First-principles data

In4Te2SeS [P3m1] (-3% biaxial strain in the (0001) plane) was studied in r²SCAN+D3(BJ) (remark: without LO-TO splitting), where its highest optical phonon frequency at Γ equals 260 cm-1.

Within GGA-PBEsol, tetragonal PbTiO₃ [P4mm] (biaxial ε∥ = +2%, (110) plane) (remark: without LO-TO splitting) is found to have a highest optical phonon frequency at Γ of 679 cm-1. In experiments on unstrained PbTiO3 (tetragonal, P4mm), the highest zone-centre phonon is 794 cm⁻¹ (single crystal, A1(LO3) mode, Raman).

Within PET-OMAD-S (machine-learned potential), an isolated sheet of ordered Ge₀.₅Sn₀.₅Se₂ (biaxially strained in plane by +2.4%) (remark: without LO-TO splitting) is found to have a highest optical phonon frequency at Γ of 263 cm-1.

MgCd₂SeTe₂ [P3m1] was studied in GGA-PBE (remark: without LO-TO splitting), where its highest optical phonon frequency at Γ equals 281 cm-1.

Within r²SCAN+rVV10, 2H-CrSe₂ (biaxial ε∥ = +2%, (0001) plane) (remark: without LO-TO splitting) is found to have a highest optical phonon frequency at Γ of 399 cm-1.

Within PET-OMat-S (machine-learned potential), CoWSi₂ [P4/mmm] (remark: without LO-TO splitting) is found to have a highest optical phonon frequency at Γ of 406 cm-1.

Within CHGNet 0.3.0 (machine-learned potential), Al₂NP [R3m] (biaxial ε∥ = +0.75%, (0001) plane) (remark: doubtful: it relaxed to a cell whose proportions differ from the given one's by over 8%; without LO-TO splitting) is found to have a highest optical phonon frequency at Γ of 436 cm-1.

Al₃SbAs₂ [P3m1] was studied in GGA-PBE (remark: without LO-TO splitting), where its highest optical phonon frequency at Γ equals 358 cm-1.

rock-salt LaAs [Fm-3m] (at p = 3 GPa) was studied in PET-OMat-S (machine-learned potential) (remark: without LO-TO splitting), where its highest optical phonon frequency at Γ equals 124 cm-1.

Within MACE-MPA-0 (machine-learned potential), BaPbNb2O6 [P4/mmm] (remark: without LO-TO splitting) is found to have a highest optical phonon frequency at Γ of 442 cm-1.

Sr₂CdP₂ [Ibam] was studied in PET-OMat-S (machine-learned potential) (remark: without LO-TO splitting), where its highest optical phonon frequency at Γ equals 269 cm-1.

ordered Sn₀.₅Si₀.₅O₂ [Cmmm] (biaxial ε∥ = +3%, (001) plane) was studied in GGA-PBEsol (remark: without LO-TO splitting), where its highest optical phonon frequency at Γ equals 769 cm-1.

Within PET-OMat-S (machine-learned potential), RuV₂NbO₈ [Cm] (remark: without LO-TO splitting) is found to have a highest optical phonon frequency at Γ of 882 cm-1.

Within PET-OMat-S (machine-learned potential), MnCrF₄ [Cmmm] (remark: without LO-TO splitting) is found to have a highest optical phonon frequency at Γ of 477 cm-1.

Within GGA-PBE, TiMoCoAl [Pmmm] (-3% biaxial strain in the (010) plane) (remark: without LO-TO splitting) is found to have a highest optical phonon frequency at Γ of 440 cm-1.

K₂VSbO₆ [Fm-3m] (at p = 9 GPa) was studied in GGA-PBE (remark: without LO-TO splitting), where its highest optical phonon frequency at Γ equals 851 cm-1.

ZrSiO₄ [P6₃mc] was studied in GGA-PBE (remark: without LO-TO splitting), where its highest optical phonon frequency at Γ equals 1087 cm-1. Experimentally, ZrSiO4 (zircon, tetragonal, I41/amd) has a highest zone-centre phonon of 1008 cm⁻¹ (Raman spectroscopy).

InAlS₃ [Cm] (-3% [010] uniaxial strain, lateral dimensions fixed) was studied in PBE+D3(BJ) (remark: without LO-TO splitting), where its highest optical phonon frequency at Γ equals 414 cm-1.

ZrWC₂ [P4/mmm] was studied in GGA-PBEsol (remark: without LO-TO splitting), where its highest optical phonon frequency at Γ equals 700 cm-1.

rock-salt TiN [Fm-3m] (under biaxial strain of -4.5% in the (001) plane, other dimensions fixed) was studied in MEAM (force field) (remark: without LO-TO splitting), where its highest optical phonon frequency at Γ equals 590 cm-1.

MnFeBi [P-62m] was studied in PET-OMat-S (machine-learned potential) (remark: without LO-TO splitting), where its highest optical phonon frequency at Γ equals 209 cm-1.

An isolated sheet of RuNiCl₆ was studied in GGA-PBEsol (remark: without LO-TO splitting), where its highest optical phonon frequency at Γ equals 331 cm-1.

Within r²SCAN+rVV10, 1T-HfSe₂ (remark: without LO-TO splitting) is found to have a highest optical phonon frequency at Γ of 222 cm-1.

Within MACE-MPA-0 (machine-learned potential), Pd3Pt3GeSi2 [P-6] (remark: without LO-TO splitting) is found to have a highest optical phonon frequency at Γ of 335 cm-1.